Calculated properties

crystal  space group  system  experiment  method  remark  result
ordered In₀.₅Ga₀.₅S₀.₂₅Se₀.₇₅  No. 6  -1% biaxial strain in the (001) plane  -  HSE06+D3(BJ)  -  calculated minimum vertical band gap 1.608 eV; strain energy per atom 1.692 meV atom⁻¹; mean in-plane stress (negative in compression) -1.103 GPa
ordered BaLuAgSe₀.₅S₂.₅  No. 8  -  -  rev-vdW-DF2  -  calculated minimum vertical band gap 1.077 eV
2H-WSe₂  -  +4.5% shear strain between [1-100] and [11-20]  unstrained WSe2 (P63/mmc): smallest direct gap = 1.62 eV (spectroscopic ellipsometry)  SOGGA  -  calculated minimum vertical band gap 1.571 eV
rock salt InN  No. 225  +0.5% uniaxial strain along [111]  unstrained InN (wurtzite, P63mc): band gap = 0.7 eV (298 K, approximate)  HISS  -  calculated minimum vertical band gap 2.969 eV; strain energy per atom 0.353 meV atom⁻¹; applied uniaxial stress (σ > 0 for tension) 1.846 GPa
ordered Mg₀.₂₅Zn₀.₇₅Te  No. 156  -  Mg0.25Zn0.75Te (alloy, F-43m): band gap = 2.4 eV (UV-vis-NIR transmittance)  GW (G₀W₀@r2SCAN)  -  calculated minimum vertical band gap 2.570 eV
Ba₂LuAsO₆  No. 225  -  -  HSE06  -  calculated minimum vertical band gap 4.984 eV
Y3CuO6  P-1  -  -  HSE06  -  calculated minimum vertical band gap 2.511 eV
Mg3Nb2O8  C2/m  -4.5% uniaxial strain along [001]  -  HSE06  -  calculated minimum vertical band gap 6.138 eV; strain energy per atom 11.61 meV atom⁻¹; applied uniaxial stress (σ > 0 for tension) -6.846 GPa
LaZnAsO  No. 166  -  LaZnAsO (tetragonal ZrCuSiAs-type, P4/nmm): band gap = 1.5 eV (quoted from earlier work)  optB88-vdW  -  calculated minimum vertical band gap 0.934 eV
ordered Ga₀.₅Al₀.₅N  No. 160  -  -  HSE06  -  calculated minimum vertical band gap 3.878 eV
Fr₅HBr₄  No. 87  -  -  DD-r2SCANH+SOC  -  calculated minimum vertical band gap 5.439 eV
AgSbSe  No. 12  -  -  HSE06  doubtful  calculated minimum vertical band gap 0.536 eV
ordered Mg₀.₂Hg₀.₈Se  No. 119  on the lattice of MgHg4S5  -  HISS  -  calculated minimum vertical band gap 1.004 eV
Cd4HgS4Te  Imm2  -2% biaxial strain in the (001) plane  -  HSE06  -  calculated minimum vertical band gap 0.996 eV; strain energy per atom 3.487 meV atom⁻¹; mean in-plane stress (negative in compression) -1.032 GPa
ordered Ge₀.₂₅Si₀.₇₅O₂  No. 47  -  -  B3LYP  -  calculated minimum vertical band gap 6.421 eV
ordered Cs₀.₅Li₂.₅Bi  No. 156  -  -  HSE06  -  calculated minimum vertical band gap 0.318 eV
BaScSiF  P4/nmm  +0.75% biaxial strain in the (100) plane  -  HSE06  -  calculated minimum vertical band gap 1.405 eV; strain energy per atom 0.770 meV atom⁻¹; mean in-plane stress (negative in compression) 0.646 GPa
AlPO₄  No. 13  -  -  HSE06  -  calculated minimum vertical band gap 7.517 eV
sodium actinium lutetium selenide (Na₂AcLuSe₄)  No. 10  -  -  r2SCAN  -  calculated minimum vertical band gap 2.502 eV
AlBN₂  No. 160  +0.75% shear strain between [1-100] and [0001]  -  DD-r2SCANH  -  calculated minimum vertical band gap 5.998 eV
lithium strontium copper oxide (LiSr₂CuO₄)  No. 123  on the lattice of LiSr2AgO4  -  r2SCAN  -  calculated minimum vertical band gap 0.849 eV
Cs₃At₂IBr₃Cl₃  No. 8  on the lattice of Fr3At2IBr3Cl3  -  HSE06  -  calculated minimum vertical band gap 2.995 eV
cubic BaZrO3  Pm-3m  +2% uniaxial strain along [001], other dimensions held  unstrained BaZrO3 (cubic perovskite, Pm-3m): smallest direct gap = 4.86 eV (UV-visible transmittance)  TASK  -  calculated minimum vertical band gap 4.566 eV
ordered In₀.₅Ga₀.₅P₀.₅As₀.₅  No. 156  on the lattice of InAlPAs  -  PBEsol  -  calculated minimum vertical band gap 0.254 eV